* Ni3Zn3Ge2 (Pmm2): vdW-DF-C09 average DOS within approximately ±0.2 eV of the Fermi level 0.402 states/eV per atom
* NbOBrI, two-dimensional crystal, under an in-plane biaxial strain of +0.75%: PBE0@PBE calculated Eg^dir 2.642 eV
* MoSSe (P-3m1): HSE06@PBE calculated E_gap 1.04 eV [experimental value: MoSSe (Janus 1H monolayer, P3m1): optical gap 1.75 eV (monolayer, 77 K, photoluminescence)]
* SrCaHf2O6 (Imm2): LDA mean high-frequency relative permittivity 4.449, n∞ (orientational average) 2.109
* LiBaPrTeO6 (F-43m): SevenNet-l3i5 (machine-learned potential) heat of formation -2.20 eV atom⁻¹
* L21 MnPd2Ge: LDA net magnetization 1.00 μB per atom [experimental value: saturation moment per atom 0.8 μB (L21, spontaneous magnetisation at 4.2 or 5 K)]
* lead scandium tantalum oxide (P4/mmm), using the Ba2ScTaO6 cell parameters: HSE03 calculated E_gap 3.00 eV
* L10 PtNi, pressure: 16 GPa: PBEsol volumetric change -5.223 %
* B2CS (R3m), at 4.5 GPa: LDA harmonic mean of the directional hole effective masses 0.385 m_0
* IrPt3Si4 (Pm), -3% [001] uniaxial strain: PBEsol cell volume per atom 14.5 Å3/atom
* ZrPtSb2Br2 (Pm): rVV10 heat of formation -0.63 eV atom⁻¹
* In2GaNAs2 (Imm2): PBE cell volume per atom 22.4 Å3/atom